| formula | symmetry | case | method | remark | result | measured |
|---|---|---|---|---|---|---|
| SrPbLaTaO6 | Cm | - | DFT-PBEsol | - | calculated band gap 3.02 eV | - |
| NiAgIn4 | P4/mmm | - | WC | - | density of states within about 0.2 eV of the Fermi energy 0.378 states/eV per atom | - |
| zinc blende boron arsenide | - | - | DFT-HSE06 | - | calculated band gap 1.86 eV | band gap 1.82 eV (cubic (zinc blende), single crystal, 300 K, UV-visible absorption) |
| W2NiAl3 | R-3m | -3% uniaxial strain along [0001] | DFT-HSE06 | - | lowest zone-centre optic mode frequency (negative when imaginary) 116.9 1/cm | - |
| InAlTe2 | I4/mcm | - | PET-OMAD-S (machine-learned potential) | - | enthalpy of formation -0.35 eV per atom | - |
| MnCr2Se4 | P-1 | - | DFT-r2SCAN | doubtful | enthalpy of formation -0.88 eV per atom | - |
| CsZnTlCl4 | I4mm | - | rMS-RPBEl | - | volume per atom 34.7 Å3/atom | - |
| Hf4AuGa | I422 | - | vdW-DF3-opt2 | - | enthalpy of formation -0.35 eV per atom | - |
| Pb3Ge2HgTe6 | C2/m | - | DFT-r2SCAN | - | volume per atom 30.9 Å3/atom | - |
| InGaBAlP4 | Pm | -3.6% uniaxial strain along [001] | GFN1-xTB (tight binding) | - | elastic strain energy 9.020 meV per atom; uniaxial normal stress (compression negative) -3.837 GPa | - |
| Nb4ZnGeC2 | P-6m2 | - | DFT-r2SCAN | - | enthalpy of formation -0.53 eV per atom | - |
| LaIrSiP | P4/nmm | - | DFT (LDA) | - | volume per atom 19.1 Å3/atom | - |
| MoAuAl | I4mm | - | DFT-PBEsol | - | Debye temperature from elastic wave velocities 266.9 K | - |
| chromium tetraboride | Immm | -0.8% biaxial strain in the (001) plane | r2SCAN+rVV10 | - | density of states within about 0.2 eV of the Fermi energy 0.087 states/eV per atom; elastic strain energy 2.015 meV per atom; average of the two in-plane principal stresses (tension taken as positive) -5.598 GPa | - |
| C2BrNO | P-1 | - | DFT (LDA) | doubtful: it includes the strain energy of another functional's geometry | enthalpy of formation -0.01 eV per atom | - |
| Ag2NaNbSe4 | I-42m | on the lattice of K2NaNbSe4 | DFT-PBEsol | without LO-TO splitting | highest Γ-point phonon frequency 260 1/cm | - |
| Ba3SrCo2Pd2N2 | Fmmm | - | DFT-PBEsol | - | transverse elastic wave velocity in the polycrystal 2.180 km s⁻¹; Debye temperature from elastic wave velocities 261.3 K | - |
| PtPd | I41/amd | - | DFT-PBEsol | - | basal-plane ρe-ph at 300 K 11.35 μΩ-cm; e-ph resistivity at 300 K (I ∥ c) 16.17 μΩ-cm; EPC constant λ 0.435; electron MFP at 300 K 5.109 nm | - |
| Ge3Si7 | R3m | +1.5% biaxial strain in the (0001) plane, other dimensions held | DFT-PBEsol | - | elastic strain energy 6.217 meV per atom; average of the two in-plane principal stresses (tension taken as positive) 3.092 GPa | - |
| Ru2CuAl | P4mm | - | DFT-PBEsol | - | bulk resistivity × MFP, directional mean 20.01 10⁻¹⁶ Ω m²; resistivity–mean free path product in the basal plane 17.64 10⁻¹⁶ Ω m²; ρ0λ along c 27.41 10⁻¹⁶ Ω m²; ν_VRH 0.292; longitudinal sound velocity vl (polycrystalline) 6.222 km s⁻¹; transverse elastic wave velocity in the polycrystal 3.371 km s⁻¹ | - |
| BaGa2Po4 | I422 | - | MS0 | doubtful: it includes the strain energy of another functional's geometry | enthalpy of formation -0.54 eV per atom | - |
| MoPt2-type WPt2 | - | +1% biaxial strain in the (001) plane | PET-OMAD-S (machine-learned potential) | - | volume per atom 15.2 Å3/atom | - |
| Ca2MoO5 | C2 | at 9 GPa | LDA+U | - | calculated band gap 3.13 eV | - |
| PdNiCuSn | I-4m2 | - | SevenNet-0 (machine-learned potential) | - | enthalpy of formation -0.26 eV per atom | - |
| LaHgAsO | P4/nmm | - | DFT-r2SCAN | - | volume per atom 20.8 Å3/atom | - |
| Hf5ZrO6 | P-6 | +1.5% shear strain between [1-100] and [0001] | HISS | doubtful | calculated band gap 0.30 eV | - |
| HfPtSSe3 | P3m1 | +4.5% biaxial strain in the (0001) plane, other dimensions held | HSE06+D3 | - | lowest zone-centre optic mode frequency (negative when imaginary) 15.21 1/cm | - |
| Pt2PdCu3 | P4/mmm | - | r2SCAN+D3(BJ) | - | volume per atom 13.1 Å3/atom | - |
| WVGe2Si2 | Cm | - | DFT-r2SCAN | - | ⟨d⟩ from the V site to its 10 NNs 2.623 Å | - |
| Hf3GeO8 | I-42m | - | vdW-DF3-opt2 | - | volume per atom 10.8 Å3/atom | - |
| HgGa2SeTe3 | P1 | - | DFT-r2SCAN | - | lowest zone-centre optic mode frequency (negative when imaginary) 39.71 1/cm | - |
| MoAgCu2 | Pmm2 | - | DFT (LDA) | - | volume per atom 13.5 Å3/atom | - |